Simulation summary

MnAu5 (P-62m) / PBEsol / V/N 16.6 Å³ per atom
c-boron monoarsenide, -1% biaxial strain in the (110) plane / LDA / V/N 13.1 Å³ per atom; vs lab value: unstrained BAs (F-43m): volume 13.63 Å³/atom (diffraction)
Y2Pt2Au (Immm) / HSE06 / V/N 21.3 Å³ per atom
FePt3 (I4/mmm) / HSE06 / V/N 14.8 Å³ per atom; vs lab value: FePt3 (Pm-3m): volume 14.42 Å³/atom (diffraction)
CdHg4S5 (Imm2) / PET-OMat-S (machine-learned potential) / V/N 26.8 Å³ per atom
Pb2HgS2Se (P1) / HSE06 / V/N 27.9 Å³ per atom
Ta6O (C2/m), at 20 GPa / PBEsol / V/N 14.8 Å³ per atom
MgLaScCd (F-43m), +1% uniaxial strain along [100] / r²SCAN+D3(BJ) / V/N 26.2 Å³ per atom